- Au3 Cs1 S2 (space group P-3m1, #164): MS1 V/N 31.9 A^3/atom; vs experiment: volume 28.11 Å³/atom (diffraction)
- half-Heusler ZrRuTe, +2.4% [111] uniaxial strain, lateral dimensions fixed: N12 energy relative to the unstrained structure 8.314 meV atom⁻¹, uniaxial stress (+ tensile, − compressive) 5.545 GPa
- Cu2 Sc1 Zr1 (space group P4mm, #99): DFT (LDA) V/N 16.1 A^3/atom
- Bi1 In2 O6 Sb1 (space group Pmn21, #31), -1% uniaxial strain parallel to [001]: DFT (r2SCAN) a 8.100 Å, lattice parameter b 6.130 Å, unit-cell parameter c 5.464 Å, mass per unit volume 8.035 g cm⁻³, mean distance to the closest neighbouring atom 2.107 Å, shortest Bi–X distance (X in the first shell) 2.144 Å
- NaTlS2 (space group R-3m): PET-OMat-S (machine-learned potential) formation enthalpy -0.52 eV atom⁻¹
- Mn1 O6 Sn1 Sr2 (space group I4/m, #87), under biaxial strain of -2.4% in the (001) plane: DFT-PBEsol calculated VBM–CBM gap 0.93 eV
- Ge1 N2 Nb4 Si1 (space group P-6m2, #187): LDA (VWN) density of states within about 0.2 eV of the Fermi energy 0.479 states/eV per atom
- Be4 K1 Li2 Na1 P1 Sb3 (space group Cm, #8): DFT (r2SCAN) (remark: doubtful: the cell and its end members may not have kept one structure) excess enthalpy over a mechanical mixture of C2/m KNaLi2Be4P4 and C2/m KNaLi2Be4Sb4 24.50 meV atom⁻¹
- C1 Hf1 Zr3 (space group Pm-3m, #221): AM05 density of states within about 0.2 eV of the Fermi energy 1.181 states/eV per atom
- Ti3MoAl2 (space group P-3m1): EAM (force field) GH 30.73 GPa, aggregate Young's modulus Y (VRH) 83.89 GPa, elastic constant C11 165.7 GPa, elastic constant C12 79.53 GPa, elastic constant C13 64.55 GPa, elastic constant C33 184.5 GPa
- Cu2 In1 La1 O4 (space group P-3m1, #164): evGW0@PBEsol calculated lowest direct band-gap energy E_dir 1.956 eV
- Mo1 W1 (space group Cmmm, #65): AM05 formation enthalpy 0.00 eV atom⁻¹
- S3 Se3 Sn2 Ti1 (space group P3m1, #156), external pressure of 1 GPa: r2SCAN+rVV10 a 3.653 Å, unit-cell parameter c 17.70 Å, mass per unit volume 5.020 g cm⁻³, mean distance to the closest neighbouring atom 2.567 Å, shortest Sn–X distance (X in the first shell) 2.570 Å, maximum first-shell bond length around tin 2.661 Å
- Sc3ZrO (space group Pm-3m): DFT (r2SCAN) formation enthalpy -1.19 eV atom⁻¹
- Ag1 Li1 O4 Rb2 Th1 (space group Cm, #8): PBEsol0+SOC (remark: without LO-TO splitting) ω_max(Γ) 632 cm^-1
- Br3 Cd1 (space group C2, #5): DFT (r2SCAN) (remark: doubtful: it relaxed to a cell whose proportions differ from the given one's by over 8%) total (electronic + ionic) dielectric constant 6.7